Calculated properties

r2SCAN+rVV10 run on ordered Hg1.25Cd0.75Se in P3m1, no. 156 finished: V/N = 27 Å3/atom
r2SCAN run on V3Al2K3O12 in Ia-3d, no. 230 finished: ion-clamped dielectric constant = 3.54, wavenumber of the softest optical phonon = 86 cm⁻¹, top of the phonon spectrum at Γ with the LO–TO correction applied = 932 cm⁻¹, Reststrahlen band width (Re ε < 0) within 770–1250 cm⁻¹ = 123 cm⁻¹
r2SCAN run on ZrBa3O5 in Amm2, no. 38 finished: formation enthalpy = -3.2 eV atom⁻¹
Boltzmann equation in PET-MAD, on a structure that the potential relaxed and DFT didn't run on HfSeS in P-3m1, no. 164, temperature: 300 finished: mean phonon thermal conductivity κph at room temperature from the Peierls-Boltzmann equation with a learned interatomic potential = 7.28 W/m·K, lattice contribution to the thermal conductivity at room temperature, maximum over all directions (Boltzmann transport, machine-learnt potential) = 10.74 W/m·K, lattice contribution to the thermal conductivity at room temperature, minimized over direction (Boltzmann equation, ML interatomic potential) = 0.35 W/m·K, ratio of largest to smallest principal lattice thermal conductivity at room temperature from the phonon Boltzmann equation with a machine-learnt potential = 30.64, average lattice thermal conductivity without isotope scattering at room temperature from the Boltzmann transport equation with a machine-learned interatomic potential = 7.35 W/m·K, mean frequency-normalised phonon linewidth at room temperature from MLIP-based Boltzmann transport = 2.8 %
r2SCAN+rVV10 run on NbO4Cl in P21/m, no. 11 finished: net magnetic moment μ = 0.0 μB per atom
r2SCAN+D4 run on demicheleite-(I) (bismuth sulfoiodide) finished: formation enthalpy = -0.5 eV atom⁻¹ [observed: formation enthalpy -121.2 kJ/mol (powder, 298 K, EMF with an ionic-liquid electrolyte)]
r2SCAN+rVV10 run on HgNa2Se2 in Ibam, no. 72 finished: formation enthalpy = -0.8 eV atom⁻¹
a calculation of effective masses (r2SCAN on HSE06's structure, without spin-orbit coupling) run on AlGaLi2O4 in P2/m, no. 10 finished: mean hole effective mass mh* = 2.53 m₀, electron DOS mass = 0.51 m₀, electron effective mass in the lightest direction = 0.42 m₀, m*e along the heaviest axis = 0.75 m₀, interband spacing to the next-higher band at the electron band edge = 2.60 eV, hole density-of-states effective mass = 7.63 m₀
r2SCAN run on Ba2Ag3Ge5 in P42/mcm finished: crystallographic density Dx = 6.91 g/cm3, E_coh per atom = 3.54 eV atom⁻¹, electronic density of states at the Fermi level N(EF) = 0.335 per eV per atom
r2SCAN run on Pt2AlP in Pmn21 finished: V/N = 15 Å3/atom
r2SCAN run on LiAsTe2 in R-3m finished: calculated minimum direct energy gap = 1.38 eV
r2SCAN+U run on VLi5OF5 in P4/mmm, no. 123 finished: crystallographic density Dx = 3.14 g/cm3, formation energy with respect to competing phases = 53 meV per atom
anisotropic Eliashberg theory in PBEsol run on NbTa2 in I4/mmm, no. 139 finished: anisotropic Eliashberg Tc = 9.0 K
r2SCAN+rVV10 run on CdLuCsTe2Se in Cmcm, no. 63 finished: V/N = 34 Å3/atom
r2SCAN+rVV10 run on KI2O5F in P21, no. 4 finished: hydrostatic piezoelectric strain constant = 18.4 pC/N, minimum principal strain per unit electric field along the polar axis = -7.4 pC/N, maximum shear piezoelectric coefficient = 49.4 pC/N, maximum thickness-shear electromechanical coupling coefficient k² = 31.3 %
r2SCAN+rVV10 run on LiAlF4 in P21/c finished: V/N = 10 Å3/atom